Simulation summary

formula	space group	expt.	theory	result
K1 Sc1 Te3 Zn1	Cmmm	-	r2SCAN	calculated least direct gap 1.30 eV
Bi1 Cl2 Sb1	C2/m	-	HSE06	calculated least direct gap 0.89 eV
Ga1 Nb1 O6 Sr2	R-3m	Ga1 Nb1 O6 Sr2 (I4/m): band gap = 3.8 eV (powder, diffuse reflectance)	r²SCAN+rVV10	calculated least direct gap 2.63 eV
Bi1 Na1 O6 Ti2	P21	Na0.5Bi0.5TiO3 (alloy, R3c): optical gap = 3.03 eV (ceramic, direct-gap Tauc plot, UV-visible Tauc plot)	r2SCAN	calculated least direct gap 3.08 eV
Cs1 F4 I2 Tl1	R-3m	-	HSE06	calculated least direct gap 3.74 eV
LaZn3N3	P63/m	-	HSE06	calculated least direct gap 1.73 eV; density 6.02 g/cm³; energy above competing phases 1 meV/atom
Sr13Sn5Te18	Cm	-	HSE06	calculated least direct gap 1.46 eV
Cd1 Ge1 O4 Rb2	I-4	-	HSE06	calculated least direct gap 4.07 eV
Li2AgBiBr6	C2	-	HSE06	calculated least direct gap 3.63 eV
YSCl	Pmmn	-	HSE06	calculated least direct gap 3.91 eV
Cu1 I2 La1 O1	P4/nmm	-	HSE06	calculated least direct gap 3.26 eV
SrLuCuTe3	Cmcm	-	HSE06	calculated least direct gap 1.53 eV